First-principles data

Compound, Space group, System, Theory, Remark, Mean atomic volume [Å³/atom], experiment
In₄Pd₃Ir, "P4/mmm, no. 123", -, MACE-MPA-0 (machine-learned potential), doubtful: it relaxed to a cell whose proportions differ from the given one's by over 8%, 17.6, -
TaNbN2, Pmma, -, vdW-DF-cx, -, 10.6, -
InNb₃, "Pm3̄n, no. 223", -, r2SCAN+SOC, -, 18.7, volume = 18.64 Å³/atom (diffraction)
NiCo₃Rh₂Ti₂, "Fmmm, no. 69", +1.2% uniaxial strain along [001], PET-MAD-S 1.6 (machine-learned potential), -, 12.2, -
L12 Ru₃Nb, -, -1% uniaxial strain along [001], SCAN, -, 14.3, -
BeTe, F-43m, -, DFT-r2SCAN, -, 22.7, -
Cd₂Sr₂BaO₅, "C2/m, no. 12", -, DFT-r2SCAN, -, 16.1, -
Lu₄S₄TeSe, "C2/m, no. 12", -, DFT-r2SCAN, -, 26.9, -
ZnLiKS₂, "I4̄m2, no. 119", -, PET-OMat-S (machine-learned potential), -, 21.1, -
Ge₃C, "P3m1, no. 156", -0.8% biaxial strain in the (10-10) plane, DFT (LDA), -, 16.7, -
VScB₄, "P6/mmm, no. 191", -, DFT-r2SCAN, -, 8.8, -
stannite HgCu₂GeS₄, "I4̄2m, no. 121", -, DFT-HSE06, -, 20.2, volume = 19.84 Å³/atom (diffraction)
Sn₂Si₃Ge₃, "Pm, no. 6", -, DFT (LDA), -, 23.5, -
WMo₃Se₁₂, "R3̄, no. 148", -, DFT-HSE06, -, 21.4, -
Sn6SiC, P3m1, -0.75% biaxial strain in the (0001) plane, PET-OMat-S (machine-learned potential), -, 29.0, -
AlGa₄TlSb₆, "P3m1, no. 156", -, r2SCAN+D3(BJ)+SOC, -, 29.7, -